At the PBEsol level, zinc blende ZnS (uniaxial [001] strain of -3%) shows a lowest zone-center optical phonon frequency (negative if imaginary) of 279.3 cm⁻¹, an average κL at room temperature of 41.11 W/m·K, an in-plane (⊥ c) lattice thermal conductivity at room temperature of 41.94 W/m·K, a κL,c(300 K) of 39.44 W/m·K and an isotopically pure lattice thermal conductivity κ_pure at room temperature, averaged over x, y and z of 47.84 W/m·K. In the lab, unstrained ZnS (F-43m) shows a thermal conductivity of 27 W/(m K) (m-ZnS grade). In the lab, unstrained ZnS (zincblende, F-43m) shows a thermal conductivity of 0.26 W/(cm K) (300 K).
According to PBEsol, PbTiO3 [P4mm] (+3% biaxial strain in the (001) plane) has an atomic volume of 12.6 Å³ per atom. Experimentally, unstrained PbTiO3 (P4mm) has a volume of 12.63 Å³/atom (diffraction).